chalcopyrite ZnSnAs2 / DFT (r2SCAN) / elastic stiffness coefficient c33 95.5 GPa / elastic stiffness coefficient c44 46.8 GPa / elastic stiffness coefficient c66 46.7 GPa
α-Sb2Te3 / rVV10 / elastic stiffness coefficient c33 42.5 GPa / elastic stiffness coefficient c44 25.0 GPa / elastic stiffness coefficient c66 26.3 GPa
KCl / HSE06+D3 / elastic stiffness coefficient c33 53.0 GPa / elastic stiffness coefficient c44 6.0 GPa / elastic stiffness coefficient c66 6.0 GPa; vs experiment: C44 6.33 GPa (NaCl structure, single crystal, ultrasonic pulse superposition)
filled skutterudite CeFe4P12 [Im-3] / PBE0 / elastic stiffness coefficient c33 372 GPa / elastic stiffness coefficient c44 138 GPa / elastic stiffness coefficient c66 138 GPa
Ni3Sn4 [C2/m, monoclinic] / r2SCAN+D4 / elastic stiffness coefficient c33 192 GPa / elastic stiffness coefficient c44 70.8 GPa / elastic stiffness coefficient c66 52.3 GPa
PdH [Fm-3m, cubic] / HSEsol / elastic stiffness coefficient c33 246 GPa / elastic stiffness coefficient c44 73.2 GPa / elastic stiffness coefficient c66 73.2 GPa
γ'-MoC [P63/mmc, hexagonal] / vdW-DF-cx / elastic stiffness coefficient c33 494 GPa / elastic stiffness coefficient c44 182 GPa / elastic stiffness coefficient c66 180 GPa
B2 MgAg [Pm-3m] / BLYP / elastic stiffness coefficient c33 72.3 GPa / elastic stiffness coefficient c44 37.4 GPa / elastic stiffness coefficient c66 37.4 GPa; vs experiment: C44 48 GPa (B2, single crystal, 298 K)
MgO [Fm-3m] / BEEF-vdW / elastic stiffness coefficient c33 264 GPa / elastic stiffness coefficient c44 144 GPa / elastic stiffness coefficient c66 144 GPa; vs experiment: C44 156.13 GPa (single crystal, 298 K)
L12 FeNi3 [Pm-3m] / DFT (r2SCAN) / elastic stiffness coefficient c33 296 GPa / elastic stiffness coefficient c44 146 GPa / elastic stiffness coefficient c66 146 GPa; vs experiment: C44 123 GPa (rectangular parallelepiped resonance)
δ-Ni2Si / DFT (r2SCAN) / elastic stiffness coefficient c33 366 GPa / elastic stiffness coefficient c44 64.6 GPa / elastic stiffness coefficient c66 80.4 GPa
rutile-type NiF2 / HSE06+D3 (remark: D3 may have made this false) / elastic stiffness coefficient c33 226 GPa / elastic stiffness coefficient c44 45.6 GPa / elastic stiffness coefficient c66 104 GPa; vs experiment: C33 220.8 GPa (300 K, ultrasonic pulse superposition), C44 46.5 GPa (300 K, ultrasonic pulse superposition), C66 99.4 GPa (300 K, ultrasonic pulse superposition)